Simulation summary

Formula, Space group, System, Functional, Remark, Result, expt.
VSe₂, P6₃/mmc, "neutral Se monovacancy (v(Se)) (site 2 of 2), 36-atom cell, V-rich", r²SCAN+D3(BJ), "doubtful: the cells may differ in a second way, such as a distortion that only some of them made, so their differences needn't come from the stated change", defect formation energy -0.07 eV, -
Au₄La, I4/mmm, "(001) facet, 9.7 Å film", HISS, doubtful: it includes the strain energy of another functional's geometry, surface energy 0.84 J/m2, -
ordered InSe₀.₇₅S₀.₂₅, -, "neutral Se monovacancy (V(Se)) (site 3 of 6) in a sheet, 32-atom cell", PBEsol+D3, doubtful, electron affinity 4.77 eV, -
Sn₂GeSi₃C₂, Pmm2, -, N12-SX, -, theoretical band gap 0.00 eV, -
AlPt₂ScCa, I4̄m2, "neutral Ca antisite on the Sc site (Ca(Sc)), 45-atom cell", DFT-LDA, -, density of states within about 0.4 eV of the Fermi level 0.564 states/eV per atom, -
Sc₂PBi, R3̄m, -, HSE06 hybrid DFT, -, theoretical band gap 0.00 eV, -
V₂Nb₂Ta₃N₇, P3m1, "Sn-for-Nb substitution (Sn(Nb)) (site 1 of 2), 12.5% Sn", r²SCAN+D3(BJ), doubtful, net spin moment of the cell 0.250 μB; largest spin moment on one atom 0.034 μB, -
W₈V, I4/mmm, "(100) facet, 14.1 Å film", r2SCAN meta-GGA, -, surface energy 4.32 J/m2, -
VCl3, P-31m, "neutral Cl vacancy, 24-atom cell", MS1, -, net spin moment of the cell 13 μB; largest spin moment on one atom 2.182 μB, -
Y5Si3, I4/mcm, "neutral Y vacancy (8-fold site), 32-atom cell", r²SCAN+D3(BJ), -, density of states within about 0.4 eV of the Fermi level 0.835 states/eV per atom, -
Zn₂Pb₃S₅, C2/m, -, r²SCAN+rVV10, -, hole mass (harmonic mean over directions) 0.329 m_e, -
MnNbTaB₄, Imm2, "(010) facet, 8.0 Å film", MACE-MPA-0 (machine-learned potential), -, surface energy 2.81 J/m2, -
Cu2ZnGa2Se3S2, Cm, -, AM05, doubtful: it includes the strain energy of another functional's geometry, energy of formation -0.48 eV/atom, -
Cu₂Sr₃Ge₃, Cmcm, -, WC, -, density of states within about 0.4 eV of the Fermi level 0.509 states/eV per atom, -
RhMnHf₂, Fm3̄m, "(110) facet, 4.5 Å film", CHGNet 0.3.0 (machine-learned potential), -, surface energy 1.18 J/m2, -
TaW3S4Se4, Imm2, -, GFN1-xTB (tight binding), -, density of states within about 0.4 eV of the Fermi level 0.371 states/eV per atom, -
SnPd₂Se₃, P3̄m1, "(0001) facet, 15.0 Å film", HISS, -, theoretical band gap 0.00 eV, -
BiScO₃, Pnma, -, r2SCAN meta-GGA, -, volume 13.1 Å³/atom, BiScO3 (C2): volume = 13.73 Å³/atom (diffraction)
AuCuIn, -, "(001) film, about 14 Å thick (on the ordered crystal's own axes)", PBEsol+D3(BJ), -, work function 4.35 eV, -
monazite-type CaSO₄, -, "Te-for-S substitution (Te(S)), 1 in 4", DFT (PBEsol), -, substitution energy 3.92 eV, -
InPt₆Nb, P4/mmm, "Ta-for-Nb substitution (Ta(Nb)), 1 in 4", r²SCAN+SOC, doubtful: it includes the strain energy of another functional's geometry, substitution energy -0.28 eV, -
Au₂ZrMg₃, Pmc2₁, "neutral Au antisite on the Mg site (Au(Mg)) (next to 5 Au, 4 Mg and 4 Zr), 24-atom cell, from the pure elements", PET-OMat-S (machine-learned potential), -, defect formation energy -0.17 eV, -
Tl₂MgSiTe₄, I4̄2m, -, r2SCAN meta-GGA, -, bulk modulus 24 GPa, -
BiInAg₄, F4̄3m, "Pb-for-In substitution (Pb(In)), 1 in 4", vdW-DF-cx, doubtful: it includes the strain energy of another functional's geometry, substitution energy -0.18 eV, -